First-principles data

ZnAl2GeN4 in Pm | PET-MAD-S 1.6 (machine-learned potential) | average volume per atom 11 Å³ per atom
tetragonal InTi2LuC in P4/mmm, No. 123 | DFT (r2SCAN) | average volume per atom 17 Å³ per atom
orthorhombic Hg2SeTe in Pmc21, No. 26 | DFT (r2SCAN) | average volume per atom 32 Å³ per atom
rock salt RbCl | DFT (LDA) | average volume per atom 33 Å³ per atom; vs lab value: volume 35.60 Å³/atom (diffraction)
rhombohedral HfGeS2 in R-3m, No. 166 | r2SCAN+SOC | average volume per atom 22 Å³ per atom
triclinic H2InBr5 in P1, No. 1 | r2SCAN+D3(BJ) | average volume per atom 29 Å³ per atom
rhombohedral AlSc2YO6 in R3, No. 146 | DFT (PBEsol) | average volume per atom 12 Å³ per atom
tetragonal SnIn2CdAs4 in I-42m, No. 121 | DFT (r2SCAN) | average volume per atom 28 Å³ per atom